First-principles data

Crystal & Space group & Case & Functional & Bulk resistivity at room temperature [μΩ cm] & lab value \\
\hline
W7Ag & C2/m & - & r2SCAN & 18.5 & - \\
TiNb2RuN4 & P-3m1 & on the lattice of TiMo2RuN4 & PBEsol & 76.4 & - \\
Ti4WZn3 & P4/mmm & - & r2SCAN & 38.1 & - \\
CuAl & P42/mmc & - & PBEsol & 6.7 & CuAl (C2/m): resistivity 8.7 μΩ cm (295 K) \\
TaTi3C4 & Cmmm & - & PBEsol & 13.7 & - \\
TaTiN2 & Cmc21 & - & r2SCAN & 39.2 & - \\
RuPt & I41/amd & - & PBEsol & 9.9 & - \\
BaRuZnGe2 & I-4m2 & - & PBEsol & 44.9 & - \\